First-principles data

MgTiZn2 (Fm-3m), (110) surface, 4.5 Å film by HSE12 => calculated energy gap 0.00 eV
DyVO4 (I41/amd) by TASK => calculated energy gap 0.00 eV [expt.: band gap 3.72 eV (powder, diffuse reflectance)]
Y2HfO5(001) surface (Cmcm, #63), slab thickness = 16.1 Å by HSE06@PBE => calculated energy gap 4.52 eV
Pd4Cu3Ga2, (10-10) slab, ca. 7 Å thick, in the ordered crystal's own setting, outermost Cu sites occupied by Zn by HISS => calculated energy gap 0.00 eV
In2Ga2Se3Te (Pm) by HISS => calculated energy gap 1.36 eV
PtNi2Cu3 (P3m1), (11-20) surface, 3.9 Å film by HISS => calculated energy gap 0.00 eV
CaAgSb (Pnma), (010) surface, 9.1 Å film by HSE12 (remark: doubtful: the k-points may have missed a band edge, or a crossing of bands) => calculated energy gap 1.04 eV
LuAlO3 perovskite(001) surface, slab thickness = 7.6 Å by HSE06 => calculated energy gap 4.86 eV
YIn2GaAl3N7 (Cm, #8) by HSE12s => calculated energy gap 2.62 eV
AcOCl(100) surface (P4/nmm, #129), slab thickness = 8.4 Å by optPBE-vdW => calculated energy gap 3.50 eV
Zr3S2Se3Te (Cm, #8) by MS-B86bl (remark: doubtful: the gap is so narrow that the bands may be crossed or inverted) => calculated energy gap 0.02 eV
In4GaAs5 (R3m, #160) by PBEsol => calculated energy gap 0.00 eV [expt.: In0.8Ga0.2As (alloy, zinc blende, F-43m): band gap 0.56 eV (film, 77 K, photoluminescence)]